Simulation summary

DFT-r2SCAN predicts that ScHfIr6B2 (space group P4/mmm) has a volume of 14.1 Å³/atom.
r2SCAN+U gives trigonal Rb3LiFeMoO8 (space group P3m1, no. 156) a largest atomic moment of 1.44 μB, a magnetisation of 0.00 T and a lead of parallel spins over the best other order of -1 meV per magnetic atom.
spin-polarised G0W0 from HSE06 gives MnB2O4 (space group C2/c) (start: HSE06) a margin from the conduction edge up to the lowest empty d level by G0W0 from HSE06 of 0.37 eV.
DD-r2SCANH with spin-orbit coupling predicts that Bi2Si2O7 (space group P21/m) has a calculated band gap of 4.70 eV.
DFT-r2SCAN predicts that monoclinic V4FeOsSi2 (space group Pm, no. 6) (non-spin-polarized) has a formation energy of -0.47 eV/atom.
r2SCAN+U gives orthorhombic Hg2GeO4 (space group Fddd, no. 70) a calculated band gap of 1.58 eV.
DFT-PBE predicts that tetragonal sodium tetrathiotantalate (Na3TaS4) (space group P-421c, no. 114) has a volume of 23.8 Å³/atom.
DFT-PBE predicts that tetragonal MgBe2Cl6 (space group P-4n2, no. 118) has a formation energy of -1.58 eV/atom.
DFT-r2SCAN predicts that orthorhombic K2PtAs2 (space group Cmcm, no. 63) has a formation energy of -0.62 eV/atom.
r2SCAN+U predicts that monoclinic Co2Sc3F15 (space group P2/m, no. 10) has a volume of 16.0 Å³/atom.
HSE06+D3 gives tetragonal ordered MgTe0.5Se0.5 (space group I-42d, no. 122) a calculated least direct gap of 3.45 eV and a density of 3.73 g/cm³.
spin-polarised G0W0 from HSE06 gives monoclinic TlCu2O4 (space group C2/c, no. 15) (start: HSE06) a margin from the conduction edge up to the lowest empty d level by G0W0 from HSE06 of 0.13 eV.
r2SCAN+rVV10 gives tetragonal sodium bismuth disulfide (NaBiS2) (space group I41/amd, no. 141) a volume of 23.0 Å³/atom.
DFT-PBE gives CeB3 (space group P4/mbm) a volume of 12.2 Å³/atom.
DFT-r2SCAN predicts that tetragonal Fe3Ni (space group P4/mmm, no. 123) has a largest atomic moment of 3.02 μB, a magnetisation of 2.33 T and a size of the spin polarisation at Fermi level of 51 %.
DFT-r2SCAN predicts that monoclinic NaNi2TeO6 (space group C2, no. 5) has a volume of 12.9 Å³/atom.
When HfO2 (P21/c) is measured, the band gap is 5.7 eV (monoclinic). DFT-HSE06 predicts that monoclinic HfO2 (space group P21/c) has a calculated band gap of 5.68 eV.
Experimentally, Ca3CrN3 (Cmcm) has a volume of 15.72 Å³/atom (diffraction). DFT-PBE predicts that orthorhombic Ca3CrN3 (space group Cmcm, no. 63) has a volume of 15.6 Å³/atom.
PBE0 gives monoclinic K2C3O4F6 (space group Cm, no. 8) a formation energy of -1.92 eV/atom.
DFT-HSE06 gives orthorhombic ZnBeSiO4 (space group I212121, no. 24) a calculated band gap of 6.05 eV.
r2SCAN+rVV10 gives CsCuCd2Se3 (space group P42/mmc) a density of 5.56 g/cm³, an energy above competing phases of 66 meV/atom and a cohesive energy of 2.99 eV/atom.
r2SCAN+rVV10 gives tetragonal CsLiZn2Br6 (space group I4/mcm, no. 140) a formation energy of -1.22 eV/atom.
DFT-r2SCAN gives AgF4 (space group Fdd2) a magnetic moment of 0.00 μB/atom.
Experimentally, LiMgN (antifluorite type) has a density of 2.41 g/cm³. DFT-r2SCAN gives trigonal lithium magnesium nitride (LiMgN) (space group P3m1, no. 156) a density of 2.42 g/cm³, an energy above competing phases of 29 meV/atom and a cohesive energy of 3.44 eV/atom.
DFT-r2SCAN gives rhombohedral KW2N3 (space group R3m, no. 160) a magnetic moment of 0.00 μB/atom.
r2SCAN+rVV10 predicts that trigonal CaAlGeH (space group P3m1, no. 156) (gap: HSE06, wavelength: 589, thickness: 500) has a calculated Kane energy of the transition across the least direct gap of 1.82 eV.
DFT-HSE06 predicts that monoclinic Te4Se5 (space group C2, no. 5) has a calculated least direct gap of 1.15 eV.
r2SCAN+U predicts that triclinic Ni3Si8O19 (space group P1, no. 1) (remark: the magnetic order is undecided) has a magnetic moment of 0.20 μB/atom.
r2SCAN+rVV10 gives tetragonal HfWS (space group P4/nmm, no. 129) a volume of 17.3 Å³/atom.
DFT-HSE06 gives monoclinic Cs2Cd5S6 (space group Pm, no. 6) a calculated least direct gap of 1.84 eV.
r2SCAN+U predicts that monoclinic Li5Fe3O8 (space group C2/m, no. 12) has a formation energy of -1.85 eV/atom.
r2SCAN+rVV10 predicts that rhombohedral Hg2CdTe3 (space group R3m, no. 160) has a formation energy of -0.27 eV/atom.